Formula & Space group & Case & observed & Method & Theoretical direct gap E_g,dir [eV] \\
\hline
MgZnSe2 & Pmc21 & (010) surface, 14.2 Å film & - & PBEsol+D3 & 2.013 \\
(100) monoclinic Y2Sc3GaN6 surface & C2/m & 6.9 Å thick film & - & HISS & 2.359 \\
(010) monoclinic Bi2InS4Cl surface & C2/m & 7.8 Å thick film & - & r²SCAN & 2.664 \\
rhombohedral AgBr3 & R-3m & - & - & revTPSS & 0.316 \\
(110) antifluorite lithium oxide surface & - & 8.1 Å thick film & - & PBEsol+D3(BJ) & 3.518 \\
(11-20) trigonal MgZn2O3 surface & P-3m1 & 9.0 Å thick film & MgZn2O3 (alloy, P63mc): band gap = 3.99 eV (film, optical transmission) & HSE12 & 2.796 \\
(010) orthorhombic Mg5SSe4 surface & Immm & 8.1 Å thick film & - & sX-LDA & 2.453 \\
KZnP & - & (11-20)-oriented film, ≈10-Å-thick layer with the outermost K substituted by Rb, indices in the ordered crystal's lattice basis & - & HSE & 1.801 \\
trigonal In2TeSe & P-3m1 & - & - & HSE12s & 0.950 \\
tetragonal GaMoO4F & P4/nmm & - & - & HSE & 4.583 \\
trigonal Nb3TeI7 & P3m1 & ultrathin sheet, 1L nanosheet & - & rev-vdW-DF2 & 0.663 \\
Ba2CN2Br2 & C2/m & - & - & HSEsol & 5.045 \\